DFT results

cubic ordered Si0.5Sn0.5 (space group F-43m), at p = 2 GPa by DFT-PBEsol => mean atomic volume 26.1 Å³/atom
rhombohedral BiSbTe3 (space group R3m), uniaxial strain ε = -1.5% along [11-20] by PBE+D3(BJ) => mean atomic volume 32.3 Å³/atom
cubic LiAuAgAl intermetallic (space group F-43m) by DFT-PBEsol => mean atomic volume 15.5 Å³/atom
AlB2-type zirconium boride (space group P6/mmm) by PET-OMAD-S (machine-learned potential) => mean atomic volume 10.1 Å³/atom [experiment: volume = 10.18 Å³/atom (diffraction)]